DFT results

orthorhombic GeSe (Cmc21), start: r²SCAN
functional: G0W0 from r2SCAN
G0W0-corrected r2SCAN minimum direct band gap: 1.00 eV
lowest direct bandgap relative to the fundamental bandgap (one-shot GW from r2SCAN): 0.00 eV
expt.: GeSe (orthorhombic layered, Pnma): smallest direct gap 1.21 eV (300 K, photoreflectance)

InTlS2-III (P63/mmc), start: r²SCAN
functional: G0W0 from r2SCAN
G0W0-corrected r2SCAN minimum direct band gap: 2.21 eV
lowest direct bandgap relative to the fundamental bandgap (one-shot GW from r2SCAN): 1.10 eV
expt.: InTlS2 (layered, C2/c): smallest direct gap 2.58 eV (10 K, absorption and reflection spectroscopy)

orthorhombic GeTe (Pmc21), start: r²SCAN
functional: G0W0 from r2SCAN
G0W0-corrected r2SCAN minimum direct band gap: 0.76 eV
lowest direct bandgap relative to the fundamental bandgap (one-shot GW from r2SCAN): 0.17 eV

zinc-blende CdTe (F-43m)
functional: G0W0 from r2SCAN
G0W0-corrected r2SCAN minimum direct band gap: 1.75 eV
lowest direct bandgap relative to the fundamental bandgap (one-shot GW from r2SCAN): 0.00 eV
expt.: band gap 1.5 eV (bulk)

Y2ZnN2S (R3m)
functional: G0W0 from r2SCAN
G0W0-corrected r2SCAN minimum direct band gap: 2.59 eV
lowest direct bandgap relative to the fundamental bandgap (one-shot GW from r2SCAN): 0.65 eV

rhombohedral CsTaP2O8 (R-3)
functional: G0W0 from r2SCAN
G0W0-corrected r2SCAN minimum direct band gap: 6.89 eV
lowest direct bandgap relative to the fundamental bandgap (one-shot GW from r2SCAN): 0.08 eV

monoclinic Li3SbB2O6 (P21/c)
functional: G0W0 from r2SCAN
G0W0-corrected r2SCAN minimum direct band gap: 4.53 eV
lowest direct bandgap relative to the fundamental bandgap (one-shot GW from r2SCAN): 0.00 eV

monoclinic Be2K2TeS4 (C2/m), start: r²SCAN
functional: G0W0 from r2SCAN
G0W0-corrected r2SCAN minimum direct band gap: 3.29 eV
lowest direct bandgap relative to the fundamental bandgap (one-shot GW from r2SCAN): 0.13 eV

orthorhombic Ti2Ca5As6 (Pbam), start: r²SCAN
functional: G0W0 from r2SCAN
G0W0-corrected r2SCAN minimum direct band gap: 1.65 eV
lowest direct bandgap relative to the fundamental bandgap (one-shot GW from r2SCAN): 0.03 eV

MgIn2Te4 (I-42m), start: r²SCAN
functional: G0W0 from r2SCAN
G0W0-corrected r2SCAN minimum direct band gap: 1.85 eV
lowest direct bandgap relative to the fundamental bandgap (one-shot GW from r2SCAN): 0.00 eV

WMoSeS3 (P3m1), start: r²SCAN
functional: G0W0 from r2SCAN
G0W0-corrected r2SCAN minimum direct band gap: 1.90 eV
lowest direct bandgap relative to the fundamental bandgap (one-shot GW from r2SCAN): 0.22 eV

orthorhombic Zr2ScO5Br (Pmmn)
functional: G0W0 from r2SCAN
G0W0-corrected r2SCAN minimum direct band gap: 5.48 eV
lowest direct bandgap relative to the fundamental bandgap (one-shot GW from r2SCAN): 0.21 eV

tetragonal AuCl (P42/ncm), start: r²SCAN
functional: G0W0 from r2SCAN
G0W0-corrected r2SCAN minimum direct band gap: 3.32 eV
lowest direct bandgap relative to the fundamental bandgap (one-shot GW from r2SCAN): 0.00 eV

monoclinic SrClO5I (Cm)
functional: G0W0 from r2SCAN
G0W0-corrected r2SCAN minimum direct band gap: 5.59 eV
lowest direct bandgap relative to the fundamental bandgap (one-shot GW from r2SCAN): 0.39 eV

orthorhombic SrNaSb (Pnma)
functional: G0W0 from r2SCAN
G0W0-corrected r2SCAN minimum direct band gap: 2.19 eV
lowest direct bandgap relative to the fundamental bandgap (one-shot GW from r2SCAN): 0.03 eV

rhombohedral SrBaNF (R3m), start: r²SCAN
functional: G0W0 from r2SCAN
G0W0-corrected r2SCAN minimum direct band gap: 2.84 eV
lowest direct bandgap relative to the fundamental bandgap (one-shot GW from r2SCAN): 0.00 eV

orthorhombic KH2Cl3 (Imm2), start: r²SCAN
functional: G0W0 from r2SCAN
G0W0-corrected r2SCAN minimum direct band gap: 8.91 eV
lowest direct bandgap relative to the fundamental bandgap (one-shot GW from r2SCAN): 0.00 eV

hexagonal Li3BO3 (P63/m), start: r²SCAN
functional: G0W0 from r2SCAN
G0W0-corrected r2SCAN minimum direct band gap: 7.64 eV
lowest direct bandgap relative to the fundamental bandgap (one-shot GW from r2SCAN): 0.04 eV

tetragonal MoMg3N4 (I-42m)
functional: G0W0 from r2SCAN
G0W0-corrected r2SCAN minimum direct band gap: 4.27 eV
lowest direct bandgap relative to the fundamental bandgap (one-shot GW from r2SCAN): 0.16 eV

tetragonal MgK2GeSe4 (I-42m)
functional: G0W0 from r2SCAN
G0W0-corrected r2SCAN minimum direct band gap: 3.70 eV
lowest direct bandgap relative to the fundamental bandgap (one-shot GW from r2SCAN): 0.04 eV

ZrCuSiAs-type ZnLaAsO
functional: G0W0 from r2SCAN
G0W0-corrected r2SCAN minimum direct band gap: 1.61 eV
lowest direct bandgap relative to the fundamental bandgap (one-shot GW from r2SCAN): 0.00 eV
expt.: band gap 1.5 eV (tetragonal ZrCuSiAs-type, quoted from earlier work)

monoclinic InLuNa2O4 (C2/m), start: r²SCAN
functional: G0W0 from r2SCAN
G0W0-corrected r2SCAN minimum direct band gap: 4.96 eV
lowest direct bandgap relative to the fundamental bandgap (one-shot GW from r2SCAN): 0.14 eV

trigonal CdNaSb3O6 (P3)
functional: G0W0 from r2SCAN
G0W0-corrected r2SCAN minimum direct band gap: 3.19 eV
lowest direct bandgap relative to the fundamental bandgap (one-shot GW from r2SCAN): 0.00 eV

NaSnAs (P63mc), start: r²SCAN
functional: G0W0 from r2SCAN
G0W0-corrected r2SCAN minimum direct band gap: 1.25 eV
lowest direct bandgap relative to the fundamental bandgap (one-shot GW from r2SCAN): 0.28 eV
expt.: smallest direct gap 0.76 eV (powder, diffuse reflectance)

monoclinic LiAsP2O7 (P21), start: r²SCAN
functional: G0W0 from r2SCAN
G0W0-corrected r2SCAN minimum direct band gap: 8.01 eV
lowest direct bandgap relative to the fundamental bandgap (one-shot GW from r2SCAN): 0.11 eV

SrHfN2 (P4/nmm), start: r²SCAN
functional: G0W0 from r2SCAN
G0W0-corrected r2SCAN minimum direct band gap: 2.86 eV
lowest direct bandgap relative to the fundamental bandgap (one-shot GW from r2SCAN): 0.00 eV

rhombohedral NbRbO3 (R3m), start: r²SCAN
functional: G0W0 from r2SCAN
G0W0-corrected r2SCAN minimum direct band gap: 5.19 eV
lowest direct bandgap relative to the fundamental bandgap (one-shot GW from r2SCAN): 0.84 eV

hexagonal AgCaSb (P63mc), start: r²SCAN
functional: G0W0 from r2SCAN
G0W0-corrected r2SCAN minimum direct band gap: 1.00 eV
lowest direct bandgap relative to the fundamental bandgap (one-shot GW from r2SCAN): 0.22 eV

CsClO2 (Cmcm)
functional: G0W0 from r2SCAN
G0W0-corrected r2SCAN minimum direct band gap: 6.27 eV
lowest direct bandgap relative to the fundamental bandgap (one-shot GW from r2SCAN): 0.21 eV

orthorhombic SbSeBr (Pnma)
functional: G0W0 from r2SCAN
G0W0-corrected r2SCAN minimum direct band gap: 2.39 eV
lowest direct bandgap relative to the fundamental bandgap (one-shot GW from r2SCAN): 0.24 eV

hexagonal NaBC (P63/mmc)
functional: G0W0 from r2SCAN
G0W0-corrected r2SCAN minimum direct band gap: 2.11 eV
lowest direct bandgap relative to the fundamental bandgap (one-shot GW from r2SCAN): 0.14 eV

1T-ZrS2 (P-3m1), start: r²SCAN
functional: G0W0 from r2SCAN
G0W0-corrected r2SCAN minimum direct band gap: 2.80 eV
lowest direct bandgap relative to the fundamental bandgap (one-shot GW from r2SCAN): 0.65 eV